formula	symmetry	case	functional	remark	result	lab value
In3GaP4	Amm2	Sn substituting for Ga, 1 in 4	DFT-PBE	-	theoretical widest gap near the Fermi level 0.428 eV; theoretical gap between filled and empty levels 0.000 eV	In0.75Ga0.25P (P63mc): band gap 1.6 eV (nanostructure, 10 K, photoluminescence assigned to band-to-band emission)
AlB<sub>3</sub>Sb<sub>4</sub>	P-43m	-	PET-OMAD-S+D3(BJ) (machine-learned potential)	-	formation energy 0.42 eV per atom	-
InGa<sub>4</sub>AlP<sub>6</sub>	P3m1	Fe<sub>Ga</sub> (site 1 of 4), 1-in-12 replacement	DFT (LDA)	doubtful: the moment doesn't fit the electron count, so bands are partly filled on this k-mesh	net spin moment of the cell 4 μB; largest spin moment on one atom 2.860 μB	-
ordered ZnTe<sub>0.5</sub>Se<sub>0.5</sub>	P-4m2	Cl<sub>Se</sub>, 1-in-8 replacement	PET-OMAD-S (machine-learned potential)	-	substitution energy 0.34 eV	-
ScZnInO4	R3m	neutral O vacancy (next to 1 Sc and 3 Zn), 28-atom cell, from the pure elements	DFT-PBEsol	-	formation energy 4.64 eV	-
Pt<sub>3</sub>NiSi<sub>4</sub>	Pm	-	DFT-PBEsol	-	density of states within about 0.4 eV of the Fermi level 0.265 states/eV per atom	-
α-ZrSi	-	(010) slab, slab thickness = 3.8 Å	DFT-PBE	-	density of states within about 0.2 eV of the Fermi level 0.620 states/eV per atom	-
D03 Fe<sub>3</sub>Co	-	-	DFT (LDA)	-	density of states within about 0.2 eV of the Fermi level 0.472 states/eV per atom; mean Fermi velocity 4.801 10⁵ m/s; spin polarisation near the Fermi level -26.99 %; largest spin moment on one atom 2.694 μB	-
ordered Cd<sub>0.5</sub>Hg<sub>0.5</sub>S<sub>0.5</sub>Se<sub>0.5</sub>	R3m	(11-20) slab, slab thickness = 4.2 Å	DFT (LDA)	-	surface energy 0.33 J/m²	-
Zr<sub>2</sub>AsP<sub>3</sub>S<sub>12</sub>	Pm	-	DFT-PBE	-	theoretical band gap 1.28 eV	-
orthorhombic BaI<sub>2</sub>	Pnma	(001) slab, slab thickness = 16.3 Å	rSCAN	-	electron affinity 2.25 eV	-
Ti<sub>2</sub>CN	P4/mmm	(110) slab, slab thickness = 8.6 Å	DFT-PBE	-	density of states within about 0.2 eV of the Fermi level 0.270 states/eV per atom	-